crystal & symmetry & case & experiment & theory & remark & result \\
\hline
FeMnO₃ & R3, rhombohedral & - & - & WC & - & magnetization M 0.7 μB per atom \\
Mg₂SrN₂ & P3̄m1, trigonal & -1% isotropic strain within the (0001) plane & - & DFT (r2SCAN) & - & E(ε) − E(0) 2.222 meV atom⁻¹; mean in-plane stress (negative in compression) -2.393 GPa \\
MgO & - & ε_[001] = +2%, uniaxial & - & LAK & - & E(ε) − E(0) 2.675 meV atom⁻¹; axial stress under uniaxial loading (tensile positive) 4.728 GPa \\
ZrTiAs & I4/mmm & - & - & SCAN+rVV10 & - & mean atomic volume 18 Å^3/atom \\
VAg₂CuTe₄ & P4̄2m, tetragonal & - & - & hybrid DFT (HSE06) & - & calculated electronic band gap 1.2 eV \\
FeGe₂ & I4/mcm, tetragonal & ε_[001] = -2.4%, uniaxial & unstrained FeGe2 (I4/mcm): band gap 0 eV (metallic, no gap) & PBEsol+SOC & - & calculated electronic band gap 0.0 eV \\
β-WP₂ & - & ε_biax = +2% in the (100) plane, all other strains zero & unstrained WP2 (Cmc21): highest zone-centre phonon 550 cm⁻¹ (single crystal, Raman scattering) & MACE-MPA-0 (machine-learned potential) & without LO-TO splitting & ω_max(Γ) 406 1/cm \\
NbYO₄ & Cmcm, orthorhombic & - & NbYO4 (C2/c): density 5.52 g/cm³ & DFT (r2SCAN) & - & crystallographic density Dx 4.190 g/cm³; mean nearest-neighbour distance 1.908 angstrom; lattice parameter a 6.124 angstrom; unit cell dimension b 8.952 angstrom; cell parameter along the c axis 7.108 angstrom; mean bond length between the Y site and its 6 nearest neighbours 2.280 angstrom \\
NaMgCuF6 & P312 & - & - & hybrid DFT (HSE06) & doubtful & orientationally averaged effective hole mass (harmonic average) 7.312 m₀ \\
PbSi5 & Imm2 & - & - & PET-OMAD-S (machine-learned potential) & - & G_VRH 35.83 GPa; VRH-averaged elastic modulus E 92.23 GPa; νH 0.287; longitudinal sound speed in the polycrystalline material 5.308 km s⁻¹; aggregate shear-wave velocity VS 2.901 km s⁻¹; Debye temperature (elastic) 340.7 K \\
NbCuO₃ & C2/m, monoclinic & +1% isotropic strain within the (001) plane & unstrained NbCuO3 (C2/m): volume 13.54 Å³/atom (diffraction) & hybrid DFT (HSE06) & - & mean atomic volume 14 Å^3/atom \\
HgAu₂SiS₃Te & Cm, monoclinic & - & - & SCAN+rVV10 & - & mean atomic volume 24 Å^3/atom \\